{"formula": "Cd₃F₂Br₄", "sg": "I4/mmm, #139", "xc": "PBEsol", "remark": "doubtful: it includes the strain energy of another functional's geometry", "enthalpy of formation [eV atom⁻¹]": -1.22}
{"formula": "BiSbSe3", "case": "sheet", "xc": "PBEsol", "valence band maximum below the vacuum level [eV]": 5.58}
{"formula": "WNbSi₄", "sg": "C2/m, #12", "xc": "LDA", "density [g/cm3]": 7.869, "mean NN distance [angstrom]": 2.618, "cell length a [angstrom]": 8.566, "lattice constant b [angstrom]": 3.213, "cell length c [angstrom]": 6.433, "β (conventional cell) [°]": 111.9}
{"formula": "D022 MoAl₃", "case": "uniaxially strained by +1.6% along [110]", "xc": "EAM (force field)", "remark": "doubtful: it relaxed to a cell whose proportions differ from the given one's by over 8%", "strain energy [meV per atom]": 0.676, "tension-positive uniaxial stress [GPa]": 0.734}
{"formula": "GeBiSbS₄", "sg": "R3m, #160", "xc": "rev-vdW-DF2", "average volume per atom [Å³/atom]": 22.8}
{"formula": "VWSi₄", "sg": "Amm2, #38", "xc": "PBE", "average volume per atom [Å³/atom]": 13.5}
{"formula": "BaSb₂", "sg": "C2/m, #12", "xc": "PET-OMat-S (machine-learned potential)", "enthalpy of formation [eV atom⁻¹]": -0.66}
{"formula": "HfWZr₂Si₄", "sg": "Pm, #6", "case": "at the lattice parameters of HfWTi₂Si₄", "xc": "LAK", "electronic density of states near the Fermi level (within about 0.2 eV) [states/eV per atom]": 0.396}
{"formula": "MnTe (manganese monotelluride)", "sg": "P6₃/mmc, #194", "experiment": "ordered moment = 4.62 μB (single crystal, for Mn, 2 K, single-crystal neutron diffraction)", "xc": "PBE", "average Fermi velocity [10⁵ m/s]": 3.397, "maximum atom-resolved spin moment [Bohr magnetons]": 3.667}
{"formula": "Ba2FeNbO6", "sg": "Amm2", "case": "-1.6% biaxial strain in the (001) plane", "xc": "PBE", "electronic density of states near the Fermi level (within about 0.2 eV) [states/eV per atom]": 0.256, "electron spin polarization in an energy window around EF [%]": -45.48, "maximum atom-resolved spin moment [Bohr magnetons]": 3.457, "strain energy [meV per atom]": 5.304, "mean in-plane normal stress in the tension-positive convention [GPa]": -3.781}
{"formula": "PbTiO3", "sg": "P4mm", "experiment": "electronic permittivity = 6.25, refractive index = 2.75 (tetragonal, at 589 nm)", "xc": "PBE", "mean electronic dielectric constant ε∞": 7.398, "direction-averaged n(0)": 2.720}
{"formula": "BaPb₂As₂O₈", "sg": "P1, #1", "case": "(010) plane strained biaxially by +2%", "xc": "SevenNet-l3i5 (machine-learned potential)", "average volume per atom [Å³/atom]": 16.7}
{"formula": "InAl₂GaPAs₃", "sg": "Pm, #6", "xc": "RPBE", "theoretical Eg [eV]": 1.21}
{"formula": "BaIn2", "sg": "P4/nmm", "case": "-1.5% uniaxial strain along [110]", "xc": "PBE+D3", "theoretical Eg [eV]": 0.00}
{"formula": "4H-carborundum", "experiment": "SiC (3C, F-43m): smallest direct gap = 5.8 eV (X5v-X1c critical point transition, assigned with band calculation, reflectivity)", "xc": "HSE03", "theoretical minimum direct band gap [eV]": 4.176}
{"formula": "Mn2OS", "sg": "P-6m2", "case": "at 10 GPa", "xc": "rSCAN", "magnetic moment per atom [Bohr magnetons per atom]": 1.45}
{"formula": "InGa₂AlP₄", "sg": "Pm, #6", "xc": "PBE", "enthalpy of formation [eV atom⁻¹]": -0.40}
{"formula": "HfTi₃O₈", "sg": "C2/m, #12", "case": "uniaxially strained by +3% along [010]", "xc": "PBE", "remark": "doubtful", "electron effective mass m* [mₑ]": 0.92}
{"formula": "Li6CSe", "sg": "P-6m2", "xc": "r²SCAN", "average volume per atom [Å³/atom]": 13.1}
{"formula": "InAlSb₂", "sg": "P4̄m2, #115", "xc": "CHGNet 0.3.0 (machine-learned potential)", "remark": "without LO-TO splitting", "highest-frequency Γ mode without LO–TO splitting [cm⁻¹]": 214}
{"formula": "MnFeSe2", "sg": "P-3m1", "case": "-1.6% uniaxial strain along [0001]", "xc": "optB88-vdW", "magnetic moment per atom [Bohr magnetons per atom]": 1.24}
{"formula": "Ga₃As₂Sb", "sg": "Cm, #8", "xc": "PBE", "average volume per atom [Å³/atom]": 25.8}
{"formula": "CaIrO₃ (calcium iridate)", "sg": "I4/mcm, #140", "experiment": "CaIrO3 (Cmcm): volume = 11.31 Å³/atom (293 K, diffraction)", "xc": "SevenNet-l3i5 (machine-learned potential)", "average volume per atom [Å³/atom]": 11.9}
{"formula": "Y₃Sc₄InN₈", "sg": "Pm, #6", "case": "under 3 GPa pressure", "xc": "PBE", "cell length a [angstrom]": 5.746, "lattice constant b [angstrom]": 3.306, "cell length c [angstrom]": 10.90, "density [g/cm3]": 5.482, "mean NN distance [angstrom]": 2.279, "min. Sc–1NN distance [angstrom]": 2.214}
{"formula": "La₃FeAl₂O₉", "sg": "Cmmm, #65", "xc": "PBEsol", "enthalpy of formation [eV atom⁻¹]": -3.04}
{"formula": "Mg₂ZrTiO₆", "sg": "Fm3̄m, #225", "xc": "SevenNet-l3i5 (machine-learned potential)", "lowest zone-centre optic mode frequency (negative when imaginary) [cm⁻¹]": -299.3}
{"formula": "Ge₃Si", "sg": "P3m1, #156", "case": "(0001) plane strained biaxially by -3%", "xc": "B3PW91", "theoretical minimum direct band gap [eV]": 1.618}
{"formula": "B2 ScCu", "xc": "optB86b-vdW", "electronic density of states near the Fermi level (within about 0.2 eV) [states/eV per atom]": 0.692, "average Fermi velocity [10⁵ m/s]": 4.739}
{"formula": "Zr₂HfGeO₈", "sg": "Cm, #8", "case": "at the lattice parameters of Zr₂TiGeO₈", "xc": "r²SCAN", "mean NN distance [angstrom]": 1.905, "mean bond length between the Hf site and its 6 nearest neighbours [angstrom]": 2.059}
{"formula": "WAsO₄", "sg": "I4₁/a, #88", "xc": "PBE", "remark": "doubtful: it includes the strain energy of another functional's geometry", "enthalpy of formation [eV atom⁻¹]": -1.37}
{"formula": "chalcopyrite magnesium silicon diphosphide", "sg": "I4̄2d, #122", "case": "uniaxially strained by -0.8% along [001]", "experiment": "unstrained MgSiP2 (chalcopyrite, I-42d): band gap = 2.34 eV (UV-vis-NIR transmittance)", "xc": "HSE06@PBE", "theoretical minimum direct band gap [eV]": 1.886}
{"formula": "In6AlSb7", "sg": "R3", "case": "-2.4% biaxial strain in the (0001) plane", "xc": "PET-OMat-S (machine-learned potential)", "strain energy [meV per atom]": 10.92, "mean in-plane normal stress in the tension-positive convention [GPa]": -2.128}